Computed values

RbMgNaTe2 (I-4m2) / PET-MAD-S 1.6 (machine-learned potential) / formation enthalpy -1.18 eV/atom
Ru2As3N (Pm) / PET-MAD-S 1.6 (machine-learned potential) / lowest zone-centre optic mode frequency (negative when imaginary) 135.7 cm-1
Ag2SnCl6 (R-3) / RS-DDH / calculated lowest direct bandgap 4.074 eV
NpAlGa (P6/mmm), +3.6% (0001) biaxial strain / PBEsol+SOC / calculated energy gap 0.00 eV
LaZr2Ir2 (I4/mmm) / PET-OMat-S (machine-learned potential) / volume per atom 23.0 Å³ per atom
YAu2GaAl (P4/nmm), +1.6% (001) biaxial strain / r²SCAN / length of lattice vector a 4.346 angstrom / c 10.44 angstrom / ρ 9.762 g cm⁻³ / mean nearest-neighbour (NN) spacing 2.671 angstrom / d_min(Y–first shell) 3.280 angstrom / longest center-to-vertex distance in the Y coordination polyhedron 3.438 angstrom
Fe4CoNi15 (P4/mmm), uniaxial [110] strain of -1% / r²SCAN / volume per atom 10.8 Å³ per atom
Ca3Li4In2 (C2/m) / r²SCAN / ρ 2.835 g cm⁻³ / mean nearest-neighbour (NN) spacing 2.783 angstrom / length of lattice vector a 9.493 angstrom / lattice parameter b 5.118 angstrom / c 10.15 angstrom / lattice parameter β (conventional cell) 116.3 degrees
EuCo4P3 (P4/mmm) / SevenNet-0 (machine-learned potential) / B0 109 GPa
PdCu2Zn2 (R-3m) / HSE03 / calculated energy gap 0.00 eV
BaSn2Te3 (P-3m1), P3m1 order with 17% unlike pairs / GGA-PBEsol / formation enthalpy -0.75 eV/atom
HfSn2S5Se (Cm), at 1.5 GPa / TASK / calculated lowest direct bandgap 1.873 eV
Pt4NiCd (P4/mmm) / DFT-LDA / volume per atom 14.4 Å³ per atom
SrPdO3 (P6_3/mmc) / r2SCAN+rVV10 / formation enthalpy -1.63 eV/atom
ZnAuAg3 (Cm), ordered, space group Cm, 56% unlike pairs / HSE / density of states N(E) averaged over approximately EF ± 0.4 eV 0.230 states/eV per atom
orthorhombic NiGe, -1.5% axial strain along [001] at fixed cross-section / r²SCAN / density of states N(E) averaged over approximately EF ± 0.2 eV 0.253 states/eV per atom / strain-induced change in total energy 2.025 meV per atom / tension-positive uniaxial stress -3.209 GPa
Pt12In2AlGa (I4/mmm) / SevenNet-l3i5 (machine-learned potential) / volume per atom 15.9 Å³ per atom
Si2H2Cl4 (P2_1/c) / HSE06+D3(BJ) (remark: doubtful) / orientationally averaged effective hole mass (harmonic average) 5.541 m_0
CuAu-ordered CuInS2 (P-4m2), +1% uniaxial strain along [110] / rMS-RPBEl / strong-absorption onset (α = 10 μm⁻¹) 1.678 eV / reflectance R at λ = 589 nm 24.59 % / n(589 nm) 2.730 / extinction coefficient at 589 nm 0.754 / n(193 nm) 1.877 / extinction coefficient at 193 nm 1.665; vs experiment: unstrained CuInS2 (chalcopyrite, I-42d): refractive index = 2.6
IF5 (Cmc21), at 3 GPa / r2SCAN+D3(BJ) / volume per atom 13.8 Å³ per atom; vs experiment: IF5 (C2/c) at ambient pressure: volume = 15.91 Å³/atom (diffraction)
BiPb2NbO6 (Amm2) / DFT-LDA / volume per atom 16.0 Å³ per atom
Ba3CaIr2O8 (P-3m1) / MACE-MPA-0 (machine-learned potential) (remark: without LO-TO splitting) / ω_max(Γ) 746 cm-1
NbW3Se7Te (P3m1), uniaxial [1-100] strain of -3% / r²SCAN / calculated energy gap 0.00 eV
chalcopyrite CuGaTe2, uniaxial [100] strain of +3% / GGA-PBEsol (remark: doubtful: the gap is so narrow that the bands may be inverted) / orientationally averaged effective hole mass (harmonic average) 0.084 m_0; vs experiment: CuGaTe2 (I-42d): hole mass = 0.65 m_e (powder, doped, 300 K, density-of-states mass from measured Seebeck and Hall data)
MgZnInAl2 (I4mm) / PET-OMAD-S (machine-learned potential) / G_VRH 27.52 GPa / Hill Young's modulus EH 71.23 GPa / elastic constant C11 96.87 GPa / elastic constant C12 31.15 GPa / elastic constant C13 36.40 GPa / elastic constant C33 121.6 GPa
PbZn3Se3Te (Imm2), keeping the CdZn3Se3Te lattice / HSE / mean nearest-neighbour (NN) spacing 2.517 angstrom / average nearest-neighbor distance at the 4-coordinate Pb site 2.852 angstrom
Ag4Au4Al (Cm), -2% biaxial strain in the (001) plane / r²SCAN / density of states N(E) averaged over approximately EF ± 0.2 eV 0.269 states/eV per atom / strain-induced change in total energy 3.660 meV per atom / mean in-plane stress (negative in compression) -1.737 GPa
HfTiC (R3m) / r²SCAN / length of lattice vector a 6.350 angstrom / c 15.43 angstrom / ρ 8.818 g cm⁻³ / mean nearest-neighbour (NN) spacing 2.163 angstrom
Mo2AlN (P6_3/mmc), keeping the Mo2CrN lattice / GGA-PBEsol / density of states N(E) averaged over approximately EF ± 0.2 eV 0.893 states/eV per atom
Zr2CoPtSi2 (C2/m) / HISS / B0 203 GPa
Ba2CaS3 (P-3m1) / r²SCAN / elastic constant C33 83.10 GPa / elastic constant C44 37.19 GPa / Poisson's ratio νH in the Hill approximation 0.254 / isotropic aggregate VP 4.764 km s⁻¹ / transverse sound velocity vt of the polycrystalline aggregate 2.735 km s⁻¹ / Debye temperature from elastic wave velocities 292.4 K
LaGdNi4Ga2 (P-6m2), pressure: 4 GPa / r²SCAN / density of states N(E) averaged over approximately EF ± 0.2 eV 0.548 states/eV per atom / spin polarization near the Fermi level 2.56 % / maximum atom-resolved spin moment 6.828 μ_B